| Crystal | Space group | Case | Method | Remark | Result | lab value |
|---|---|---|---|---|---|---|
| C₁₆H₁₂N₆S₄Zn | P1̄, no. 2 | - | r2SCAN+rVV10 | - | occupation n_3d per Zn atom 9.9; VBM-referenced center of mass of the occupied Zn 3d partial DOS -5.83 eV; occupation n_2p per C atom 2.6; VBM-referenced center of mass of the occupied C 2p partial DOS -5.16 eV; occupation n_2p per N atom 3.9; VBM-referenced center of mass of the occupied N 2p partial DOS -5.26 eV | - |
| RbCuHfSe₃ | P2₁/m, no. 11 | - | r2SCAN+rVV10 | - | first-neighbor distance r(Cu–Se) 2.43 Å; first-neighbor distance r(Hf–Se) 2.59 Å; first-neighbor distance r(Rb–Se) 3.38 Å | - |
| Na₃Bi₂Cl₉ | P321, no. 150 | - | r2SCAN+rVV10 | - | average Na Bader charge 0.90 e; average Bi Bader charge 1.75 e; average Cl Bader charge -0.69 e | - |
| Y4RuIr | P21/c | 99Ru Mössbauer spectrum | DFT (r2SCAN) | - | Ru IS vs. Ru metal 0.31 mm/s; signed quadrupole coupling constant (QCC) of Ru -0.59 mm/s; zz component of the Ru electric-field-gradient tensor in its principal axis system -7.55 ×10²¹ V/m²; η of the EFG at Ru 0.10 | - |
| NdPt₂Si₂ | P4/nmm, no. 129 | - | DFT (r2SCAN) | - | DOS at EF with SOC 0.46 per eV per atom | - |
| Sc3PdO | Cmcm | - | DFT (r2SCAN) | - | average Sc Bader charge 1.40 e; average Pd Bader charge -2.44 e; average O Bader charge -1.56 e | - |
| La2Ir2Au | Immm | - | DFT (r2SCAN) | - | average interband contribution to Im(ε) in the 800–2500 nm range 30 | - |
| BaSrMgTaO₆ | F4̄3m, no. 216 | - | DFT (r2SCAN) | - | N_5d(EF) of Ba in states/(eV·Ba atom) 0.028; N_4d(EF) of Sr in states/(eV·Sr atom) 0.044; N_5d(EF) of Ta in states/(eV·Ta atom) 0.013; N_2p(EF) of O in states/(eV·O atom) 0.65 | - |
| Ag2MgAlSe4 | I-4 | - | r2SCAN+rVV10 | - | volume-normalized absorption cross section of a small nanosphere in water (400–700 nm) 3.3 μm²/μm³; volume-normalized absorption cross section of a small nanosphere in water (700–1350 nm) 12 μm²/μm³ | - |
| CaLaCuTeS2 | Cmcm | - | r2SCAN+rVV10 | - | average Ca Bader charge 1.53 e; average La Bader charge 1.83 e; average Cu Bader charge 0.24 e; average Te Bader charge -1.06 e; average S Bader charge -1.27 e | - |
| C₁₀H₁₀Br₂Cl₄N₂O₂U | C2/m, no. 12 | - | r2SCAN+rVV10 | - | first-neighbor distance r(N–H) 1.03 Å; first-neighbor distance r(H–C) 1.08 Å; nearest-neighbour C–C distance 1.38 Å; first-neighbor distance r(U–O) 1.78 Å; first-neighbor distance r(C–Br) 1.87 Å; first-neighbor distance r(H–Cl) 2.39 Å | - |
| HfCu7Al5 | Imm2 | - | DFT (r2SCAN) | - | volume-normalized absorption cross section of a small nanosphere in water (400–700 nm) 15 μm²/μm³; volume-normalized absorption cross section of a small nanosphere in water (700–1350 nm) 4.5 μm²/μm³ | - |
| Pr₃Sb₅O₁₂ | I4̄3m, no. 217 | - | DFT (r2SCAN) | - | atomic volume 17 A^3/atom | volume 16.80 Å³/atom (diffraction) |
| ZrFe₄Ga₈ | I4/mmm, no. 139 | - | DFT (r2SCAN) | - | mean Zr Bader volume 15.4 Å³; mean Fe Bader volume 12.6 Å³; mean Ga Bader volume 15.0 Å³ | - |
| Mn5Cr3O16 | Cm | - | r2SCAN+U | - | modulus of elasticity in shear 86.7 GPa; Young's modulus E 217 GPa; Poisson's coefficient ν 0.25; mass per unit volume 4.65 g cm⁻³; bulk modulus B 144 GPa; universal anisotropy factor AU 0.17 | - |
| RbAg₂AuS₂ | C2/m, no. 12 | - | r2SCAN+rVV10 | - | modulus of elasticity in shear 9.9 GPa; Young's modulus E 25.2 GPa; Poisson's coefficient ν 0.28; mass per unit volume 5.88 g cm⁻³; bulk modulus B 15.5 GPa; universal anisotropy factor AU 2.6 | - |
| CsTlFe₂Br₈ | P1̄, no. 2 | - | r2SCAN+U+rVV10 | - | atomic volume 37 A^3/atom | - |
| LaScCu₂ | R3̄m, no. 166 | - | DFT (r2SCAN) | - | calculated bandgap energy 0.0 eV | - |
| SrHg2In2 | I4/mmm | - | DFT (r2SCAN) | - | single-crystal elastic constant C11 63.7 GPa; single-crystal elastic constant C12 24.2 GPa; single-crystal elastic constant C13 42.6 GPa; single-crystal elastic constant C33 74.3 GPa; single-crystal elastic constant C44 18.3 GPa; single-crystal elastic constant C66 18.9 GPa | - |
| Hf₂FeGe₂ | C2/m, no. 12 | - | DFT (r2SCAN) | - | mean Hf Bader volume 15.2 Å³; mean Fe Bader volume 13.5 Å³; mean Ge Bader volume 19.8 Å³ | - |
| HfCo₂Ir | P4/mmm, no. 123 | - | DFT (r2SCAN) | - | calculated band gap with SOC 0.00 eV | - |
| Ca₃EuBi₂O | I4mm, no. 107 | - | r2SCAN+rVV10 | - | atomic volume 27 A^3/atom | - |
| TlZnSbF6 | P3 | - | DFT (r2SCAN) | - | energy offset between the first and second valence bands 0.26 eV | - |
| V₆GaSi | Amm2, no. 38 | - | DFT (r2SCAN) | metallic, and in good metals electrons carry most of the heat | B/G ratio 1.88; longitudinal wave velocity 6.84 km/s; shear wave velocity 3.81 km/s; average sound velocity 4.25 km/s; Debye temperature θD 535 K; κph,min 1.4 W m⁻¹ K⁻¹ | - |